Computed values

LaAgOSe (I4_1md)
functional: SevenNet-0 (machine-learned potential)
volume: 21 Å³/atom

SnGe2SiO8 (Pmmm), +0.75% (001) biaxial strain
functional: DFT (PBE)
volume: 10 Å³/atom

Ga6Al2TeSe7 (P3m1), at 2 GPa
functional: r²SCAN+D3(BJ)
volume: 24 Å³/atom

WMo2 (P-3m1), +3.6% biaxial strain in the (0001) plane
functional: r²SCAN+rVV10
volume: 16 Å³/atom

FeCo2Pd (Pmmm)
functional: DFT (PBEsol)
volume: 12 Å³/atom

half-Heusler DyPtBi, -2.25% (001) biaxial strain
functional: PET-OMat-S (machine-learned potential)
volume: 25 Å³/atom

hcp Fe (P63/mmc), -1.5% uniaxial strain along [11-20]
functional: PET-OMAD-S (machine-learned potential)
volume: 10 Å³/atom
experiment: unstrained Fe (Im-3m): volume 11.77 Å³/atom (300 K, diffraction)

Ga3As2Sb (Imm2), -0.75% (001) biaxial strain
functional: PET-OMat-S (machine-learned potential)
volume: 26 Å³/atom

Mg2ZnO3 (C2/m), C2/m configuration, 50% heteroatomic pairs
functional: rigid-ion Morse (force field)
volume: 9 Å³/atom

Pb2SnS2Se (Imm2), uniaxially strained by -1% along [100]
functional: PET-MAD-S 1.6 (machine-learned potential)
volume: 27 Å³/atom

fcc nickel
functional: DFT (PBE)
volume: 11 Å³/atom
experiment: volume 10.94 Å³/atom (293 K, diffraction)

YSc2In2N5 (Cmmm)
functional: SevenNet-l3i5 (machine-learned potential)
volume: 13 Å³/atom

InGaSeTe (Fmmm), +1.5% (001) biaxial strain
functional: DFT (PBE)
volume: 30 Å³/atom

Sb (antimony) (I4_1/amd)
functional: revTPSS
volume: 28 Å³/atom
experiment: Sb (R-3m): volume 30.21 Å³/atom (299 K, diffraction)

HgZnSSe (P3m1)
functional: r²SCAN+D3(BJ)
volume: 24 Å³/atom

MgZnBr4 (Cmmm)
functional: SevenNet-l3i5 (machine-learned potential)
volume: 28 Å³/atom

Co4GeSi3 (R3), -1% biaxial strain in the (0001) plane
functional: MACE-MPA-0 (machine-learned potential)
volume: 11 Å³/atom

GaAlO3 (P2_1), uniaxially strained by +0.75% along [100]
functional: DFT (PBE)
volume: 14 Å³/atom

SrCaTi2O6 (Imm2)
functional: r2SCAN meta-GGA
volume: 12 Å³/atom

Cu3TaAs2I2 (Cmm2)
functional: PET-MAD-S 1.6 (machine-learned potential)
volume: 25 Å³/atom

tiemannite (mercuric selenide)
functional: PBE+D3
volume: 29 Å³/atom
experiment: volume 28.15 Å³/atom (diffraction)

ZrTiVN3 (P3m1), uniaxially strained by +0.8% along [1-100]
functional: PET-OMAD-S (machine-learned potential)
volume: 10 Å³/atom

ordered Sn0.2Si0.8C (P3m1)
functional: PET-OMAD-S (machine-learned potential)
volume: 11 Å³/atom

In4GaSb2As3 (R3m)
functional: DFT (PBE)
volume: 31 Å³/atom